Experimentally, AlLiSi4O10 (P2/c) has a volume of 13.37 Å³/atom (diffraction). r²SCAN gives AlLiSi₄O₁₀ (space group #3) a cell volume per atom of 13.3 Å3/atom.
r²SCAN predicts that FeCaSrF₆ (space group #44) has a cell volume per atom of 13.3 Å3/atom.